[PET-OMat-S (machine-learned potential)] rhombohedral ordered MgS0.5Se0.5 (space group R-3m), +2.4% (11-20) biaxial strain: wavenumber of the lowest-lying optical phonon at the Brillouin zone centre (negative if imaginary) = 108.7 cm-1
[DFT (PBE)] tetragonal V3Sr4O10 (space group I4/mmm): magnetic moment = 0.04 μB/atom
[rev-vdW-DF2] CdSn2GeO4 (space group Cm): E_form = -1.25 eV per atom
[DFT (PBE)] tetragonal GaAgKCsCl6 (space group P4_2/mmc) (remark: doubtful: it includes the strain energy of another functional's geometry): E_form = -1.48 eV per atom
[DFT (PBE)] cubic HfNF (space group F-43m): atomic volume = 11.6 Å3/atom
[PBE+U] β-AgVO3 (space group Cm): E_form = -1.74 eV per atom
[DFT (PBEsol)] InGaO3 (space group R3c), +2% biaxial strain in the (10-10) plane (remark: doubtful): harmonic average of the effective mass of holes over crystal directions = 1.458 m0
[DFT-LDA] orthorhombic Ta2O5 (space group Cmmm), +2% strain applied along the [010] axis: wavenumber of the lowest-lying optical phonon at the Brillouin zone centre (negative if imaginary) = 34.30 cm-1
[DFT (PBEsol)] cubic SnPdTi (space group F-43m), same cell size and shape as HfPdSn (remark: doubtful): average electronic part of the relative permittivity = 25.01, long-wavelength index of refraction (isotropic average) = 5.001
[DFT-LDA] trigonal ordered In0.5Sc0.5N (space group P3m1): c33 = 152.9 GPa, c44 = 49.46 GPa
[TPSS] rhombohedral Sr2N (space group R-3m), same cell size and shape as Ba2N: near-Fermi-level density of states (DOS, window half-width ≈ 0.2 eV) = 0.317 states/eV per atom, average Fermi velocity = 4.912 10⁵ m/s
[DFT (PBE)] ScLuO3 (space group P3m1): static relative permittivity = 24.5
[MEAM (force field)] h-Al2Ti, +0.75% strain applied along the [001] axis: strain energy = 0.344 meV/atom, longitudinal stress in uniaxial tension (+) or compression (−) = 0.898 GPa
[DFT (PBEsol)] orthorhombic Ti2ZrPb3O9 (space group Pmm2), -2% (100) biaxial strain: atomic volume = 13.0 Å3/atom
[DFT (PBE)] tetragonal YOCl (space group P4/nmm): cell length a = 3.909 Å, c-axis lattice parameter = 6.757 Å, crystal density = 4.515 g/cm^3, average nearest-neighbour interatomic distance = 2.531 Å; vs lab value: a = 3.895, c = 6.584 Å (powder X-ray diffraction)
[DFT (PBEsol)] trigonal ordered Si0.5Sn0.5 (space group P-3m1): atomic volume = 26.4 Å3/atom
[MACE-MPA-0+D3(BJ) (machine-learned potential)] trigonal ScInCu2O4 (space group P-31m): E_form = -1.87 eV per atom
[SevenNet-0 (machine-learned potential)] Ca2AlTaO6 (space group P4/mmm): E_form = -3.03 eV per atom
[DFT (PBE)] trigonal ordered PbS0.5Se0.5 (space group P3m1): crystal density = 6.214 g/cm^3, average nearest-neighbour interatomic distance = 2.905 Å, cell length a = 5.112 Å, c-axis lattice parameter = 6.205 Å, avg. NN distance at the Pb site (4 neighbors) = 2.949 Å
[HSEsol] orthorhombic GeSb2SeTe3 (space group Imm2): calculated E_gap = 0.00 eV
[DFT-LDA] triclinic MnCuO2 (space group P-1): magnetic moment = 0.00 μB/atom
[DFT (PBE)] CrAl9Sn3Si5 (space group P-62m): E_form = 0.12 eV per atom
[HSE03] ZrSnS2Se2, sheet: calculated E_gap = 0.52 eV
[rev-vdW-DF2] rhombohedral Ti2CN (space group R-3m), P = 10 GPa: near-Fermi-level density of states (DOS, window half-width ≈ 0.2 eV) = 0.319 states/eV per atom, average Fermi velocity = 6.193 10⁵ m/s
[GW (G0W0@PBE)] trigonal Sc2InN3 (space group P3m1): calculated min. direct gap = 2.567 eV
[CHGNet 0.3.0 (machine-learned potential)] Heusler InAg2Li (space group Fm-3m): wavenumber of the lowest-lying optical phonon at the Brillouin zone centre (negative if imaginary) = 57.57 cm-1
[DFT-LDA] orthorhombic ordered Al0.5Ga0.5N (space group Pmc2_1) (remark: doubtful: it includes the strain energy of another functional's geometry): E_form = -1.45 eV per atom
[HSEsol] InSbSeTe2, nanosheet (remark: doubtful): electron affinity = 4.81 eV
[DFT-LDA] rhombohedral ordered Sn0.2Si0.8C (space group R3m), (10-10)-plane biaxial strain: +2.4%, cell clamped out of plane: strain energy = 20.26 meV/atom, direction-averaged in-plane stress σ_ip (positive for tension) = 11.53 GPa
[DFT (PBEsol)] hexagonal CdCu2 (space group P6_3/mmc), -2% strain applied along the [11-20] axis: average Poisson strain = 0.769 %
[GW (G0W0@PBE)] anatase TiO2, -1% (110) biaxial strain: calculated E_gap = 3.54 eV; vs lab value: unstrained TiO2 (anatase, I41/amd): band gap = 3.2 eV (bulk value)
[optB88-vdW] HfS2 (space group P-3m1), on the lattice of HfSe2 (remark: without LO-TO splitting): highest-frequency Γ mode without LO–TO splitting = 299 cm-1; vs lab value: unstrained HfS2 (P-3m1): highest zone-centre phonon = 336 cm⁻¹ (single crystal, Raman scattering)